First-principles data

Q: What does GGA-PBE give for a (11$\bar{2}$0) slab of ordered Mg$_{0.5}$Zn$_{0.5}$Te in P3m1, No. 156 (6.7 Å slab)?
A: The ionization energy is 5.60 eV.

Task: estimate the GGA-PBEsol result for a (001) slab of CaI$_2$ (calcium iodide) in Pnnm, No. 58 (13.7 Å slab).
Answer: ionization energy 6.09 eV

Q: What does r²SCAN+rVV10 give for a 2D slab of GaSe (gallium selenide) in P$\bar{6}$m2, No. 187 (2 ML)?
A: The ionization energy is 5.73 eV.
As measured, GaSe (P-6m2) has an ionisation energy of 5.4 eV (ultraviolet photoemission in ultrahigh vacuum).

Q: What does GGA-PBEsol give for a (11$\bar{2}$0) slab of 2H-gallium phosphide (7.7 Å slab)?
A: The ionization energy is 5.54 eV.
Experiment gives GaP (F-43m) an ionisation energy of 5.83 eV (photothreshold).